{"formula": "1T-nickel ditelluride", "xc": "r2SCAN", "volume [Å³/atom]": 23, "expt.": "volume 22.94 Å³/atom (diffraction)"}
{"formula": "ordered Cs₂S₀.₅Se₀.₅", "sg": "#123", "xc": "r2SCAN", "computed VBM–CBM gap [eV]": 2.2}
{"formula": "PGaSO₆", "sg": "#149", "xc": "r2SCAN", "hole effective mass (harmonic mean over directions) [m_e]": 0.469}
{"formula": "LaNiAs", "sg": "#194", "xc": "r2SCAN", "electronic density of states near the Fermi level (within about 0.2 eV) [states/eV per atom]": 0.374}
{"formula": "LiCdAs", "sg": "#186", "xc": "PET-OMAD-S (machine-learned potential)", "volume [Å³/atom]": 20}
{"formula": "ZrPdIn5", "sg": "P4/mmm", "xc": "r2SCAN", "phonon-limited basal-plane resistivity at room temperature [μΩ·cm]": 31.96, "phonon resistivity ρ_ph parallel to c at room temperature [μΩ·cm]": 68.05, "EPC constant λ": 0.769, "electron mean free path λ (300 K) [nm]": 4.580}
{"formula": "Si₃Sb₄", "sg": "#227", "xc": "LDA", "computed VBM–CBM gap [eV]": 0.0}
{"formula": "Mn₂AsPSe₈", "sg": "#2", "xc": "HSE06", "computed VBM–CBM gap [eV]": 0.0}